First-principles data

We ran vdW-DF-cx on InFeY [No. 12] and found that its calculated band-gap energy is 0.0 eV. We ran TM on Al₃Cu₆Eu₂Ba [No. 12] (+3.6% (010) biaxial strain, out-of-plane dimension fixed) and found that its calculated band-gap energy is 0.0 eV. When Al₄Pt₃Ni₃Co₂ [No. 6] is calculated with GGA-PBEsol, the calculated band-gap energy is 0.0 eV. We ran GGA-PBEsol on Zn₅CdMgO₇ [No. 160] (at 2.5 GPa) and found that its calculated band-gap energy is 0.4 eV. Measurements on unstrained TiZnO3 (R-3) find a band gap of 3.1 eV. We ran MS1 on LiNbO3-type TiZnO₃ [No. 161] (+1.2% [0001] uniaxial strain) and found that its calculated band-gap energy is 3.4 eV. We ran HSE06+D3 on C₄H₂₀B₄Cl₂N₂O₆ [No. 2] (at 1 GPa) and found that its calculated band-gap energy is 5.4 eV. We ran GGA-PBEsol on BiLaSrBaO₆ [No. 8] and found that its calculated band-gap energy is 1.9 eV. When In3Ga3NP4As [P1] (+1.5% biaxial strain in the (010) plane) is calculated with r²SCAN, the calculated band-gap energy is 0.5 eV. We ran r²SCAN on VCu3 [Pm-3m] (on the lattice of VIr3) and found that its calculated band-gap energy is 0.0 eV. We ran TASK on RbAlP [C2/m] (-0.8% uniaxial strain along [010]) and found that its calculated band-gap energy is 1.5 eV. We ran HSE on AlRh₂Pt₃ [No. 65] (cell parameters taken from Pt₃Cu₂Al) and found that its calculated band-gap energy is 0.0 eV. When InNi₅Co₄ [No. 123] is calculated with HSE (remark: doubtful: the cell isn't fully relaxed), the calculated band-gap energy is 0.0 eV. We ran HSE on NiRbCsC₂ [No. 187] (cell parameters taken from CsRbPtC₂) and found that its calculated band-gap energy is 1.9 eV. We ran AM05 on RuPt5 [C2/m] (at 16 GPa) and found that its calculated band-gap energy is 0.0 eV. When Sn₄Co₃ [No. 12] (ferromagnetic configuration) is calculated with vdW-DF-C09, the calculated band-gap energy is 0.0 eV. When Co₆BaAs₂ [No. 123] is calculated with HSE, the calculated band-gap energy is 0.0 eV. We ran LC-ωPBE on AgPbSeF [P4/nmm] and found that its calculated band-gap energy is 6.2 eV. When Ni₂RhIr₇ [No. 156] (+3% strain along [0001], no Poisson relaxation) is calculated with HSE, the calculated band-gap energy is 0.0 eV. When a sheet of GeBi2Se4 is calculated with rev-vdW-DF2, the calculated band-gap energy is 0.0 eV. We ran HSE03 on TiSTe [No. 156] (biaxially strained by +2.4% in the (0001) plane) and found that its calculated band-gap energy is 0.0 eV. We ran r²SCAN on Cd₅MgSeTe₅ [No. 156] (cell parameters taken from MgZn₅SeTe₅) and found that its calculated band-gap energy is 1.6 eV. When AlWO₄ [No. 65] (+1.5% strain along [010], no Poisson relaxation) is calculated with r²SCAN, the calculated band-gap energy is 0.0 eV. Experiment gives unstrained HfPbO3 (perovskite, Pbam) a band gap of 3.4 eV (optical measurement). When HfPbO₃ [No. 46] (applied [001]–[010] shear of +3%) is calculated with r²SCAN, the calculated band-gap energy is 2.2 eV. When MgPb₂GeS₄ [No. 25] is calculated with TASK, the calculated band-gap energy is 0.8 eV. When In3AlAs2Sb2 [P-4m2] is calculated with B3PW91, the calculated band-gap energy is 0.8 eV. When Y₂La₄C₃Se₃ [No. 12] is calculated with HSE, the calculated band-gap energy is 0.4 eV. When Ni₉Co₂Fe [No. 123] is calculated with HSEsol, the calculated band-gap energy is 0.0 eV. When SnInPd₃Ni [No. 156] is calculated with HSE, the calculated band-gap energy is 0.0 eV. When LiH [No. 194] is calculated with PBEsol+D3(BJ), the calculated band-gap energy is 1.4 eV. When Cr₃Fe₂O₁₂ [No. 14] (cell parameters taken from Fe₂Se₃O₁₂) is calculated with HISS, the calculated band-gap energy is 3.6 eV. We ran HSE on In2S2Se [I41md] and found that its calculated band-gap energy is 2.7 eV. When Cd₂MgO₃ [No. 156] is calculated with HSE, the calculated band-gap energy is 1.2 eV.